When InCsCl$_3$ (I4/m, tetragonal) is calculated with PBE0, the lattice constant a is 17.276 Å and the lattice constant c is 11.169 Å.
When GaY (Cmcm, orthorhombic) is calculated with rev-vdW-DF2, the volume is 23.6 Å³ per atom. Experimentally, GaY (Cmcm) has a volume of 23.79 Å³/atom (diffraction).
We ran B3LYP on brownmillerite-type dicalcium ferrite and found that its lattice constant a is 5.503 Å, its lattice constant b is 14.792 Å and its lattice constant c is 5.612 Å. In the lab, it shows a = 5.426, c = 5.597 Å (powder, 295 K, X-ray Rietveld refinement, on the paper's own axes).
We ran HSEsol on lanthanum tritelluride (Cmcm, orthorhombic) and found that its formation energy is -1.24 eV per atom.
We ran RPBE on delta-titanium hydride and found that its volume is 7.4 Å³ per atom. In the lab, it shows a volume of 7.25 Å³/atom (diffraction).
We ran revPBE+D3 on K2EuSiSe5 (P21/c) and found that its spin moment of Eu is 6.76 μB.
When layered LiVO2 (R-3m) is calculated with optB88-vdW, the formation energy is -2.51 eV per atom.
When C14 Laves phase Fe$_2$Nb (P6$_3$/mmc, hexagonal) is calculated with RPBE, the lattice constant a is 4.835 Å and the lattice constant c is 7.986 Å. Experiment gives it a = 4.82, c = 7.87 Å (MgZn2 type, inclusions in sintered Nd-Fe-B magnet).
When bcc rubidium is calculated with r2SCAN+D3, the lattice constant a is 5.689 Å. As measured, it has a = 5.7 Å (bcc, A2, 273 K).
When iron phosphorus trisulfide (C2/m, monoclinic) is calculated with HSE06 hybrid DFT, the calculated least direct gap is 2.68 eV.
We ran PBE0 on inverse spinel copper ferrite (Imma, orthorhombic) and found that its volume is 10.5 Å³ per atom.
We ran HSE06 hybrid DFT on barium nickel tantalate (P$\bar{3}$m1, trigonal) and found that its electronic permittivity is 4.32.
We ran DFT-LDA on calcium iridate (Cmcm, orthorhombic) and found that its bulk modulus is 192 GPa. In the lab, it shows a bulk modulus of 181 GPa (single crystal, single-crystal compression to 8 GPa).
When β-triniobium octabromide is calculated with vdW-DF3-opt2, the lattice constant a is 7.065 Å and the lattice constant c is 38.571 Å. Measurements on it find a = 7.08, c = 38.975 Å (β).
When yttrium hexaboride (Pm$\bar{3}$m, cubic) is calculated with PBE0, the bulk modulus is 182 GPa. Experiment gives it a bulk modulus of 165.9 GPa (cubic CaB6-type, 300 K, synchrotron X-ray diffraction in diamond anvil cell).
When alpha-KHF2 (I4/mcm) is calculated with DFT-LDA, the highest phonon at Γ with LO-TO splitting is 1979 cm⁻¹.
We ran PBE0 on gadolinium iron borate (R32, rhombohedral) and found that its elastic constant C33 is 217 GPa, its elastic constant C44 is 51.3 GPa and its elastic constant C66 is 75.7 GPa.
When spinel tin nitride is calculated with HSEsol, the lattice constant a is 8.944 Å. When it is measured, a = 9.037 Å (γ, spinel).
When sodium trititanate (P2$_1$/m, monoclinic) is calculated with r2SCAN, harmonic (remark: without LO-TO splitting), the highest zone-center phonon frequency is 910 cm⁻¹.
We ran BEEF-vdW on alpha-magnesium and found that its lattice constant a is 3.186 Å and its lattice constant c is 5.232 Å. Experiment gives it a = 3.2 Å (hcp).
We ran HSE06 hybrid DFT on Sn$_2$Pd (I4$_1$/acd, tetragonal) and found that its lattice constant a is 6.500 Å and its lattice constant c is 24.665 Å. In the lab, it shows a = 6.49, c = 24.39 Å (low-temperature, tI48).
We ran BLYP on SnSr$_2$Se$_5$ (P2$_1$2$_1$2, orthorhombic) and found that its volume is 30.2 Å³ per atom. In the lab, SnSr2Se5 (P21212) shows a volume of 26.77 Å³/atom (293 K, diffraction).
We ran HSE06 hybrid DFT on double perovskite barium gadolinium niobate (I4/m, tetragonal) (on the r2SCAN+D4 structure) (remark: on the structure from r²SCAN+D4) and found that its electronic permittivity is 4.27.
We ran DFT (PBE) on SnZrS$_3$ (Pnma, orthorhombic) (remark: the highest polar mode's) and found that its TO phonon at Γ is 319 cm⁻¹.
We ran PBE0 on rhombohedral S (R-3) (remark: it relaxed far from the starting structure) and found that its calculated least direct gap is 4.63 eV.
We ran AM05 on rock-salt uranium monoxide and found that its net magnetic moment is 0.90 μB per atom.
We ran BLYP on molybdenum borocarbide (Cmcm, orthorhombic) and found that its elastic constant C33 is 507 GPa, its elastic constant C44 is 145 GPa and its elastic constant C66 is 150 GPa.
When ZnAs (Pbca) is calculated with HSE06 hybrid DFT, the calculated band gap is 0.92 eV. As measured, it has a band gap of 0.9 eV (diffuse reflectance).
When cubic europium(II) fluoride is calculated with BLYP, the formation energy is -3.91 eV per atom. In experiments on it, the formation enthalpy is -1188 kJ/mol, or -4.105 eV/atom (298 K, Knudsen effusion with gas dissociation energy).
When kieserite-type FeSO$_4$·H$_2$O is calculated with RPBE, the volume is 11.4 Å³ per atom. As measured, it has a volume of 10.12 Å³/atom (298 K, diffraction).
When perovskite samarium chromite is calculated with PBE0 (remark: 4f levels left out), the calculated band gap is 5.19 eV.
When delafossite palladium cobaltate is calculated with BEEF-vdW, the elastic constant C33 is 469 GPa, the elastic constant C44 is 54.2 GPa and the elastic constant C66 is 91.4 GPa.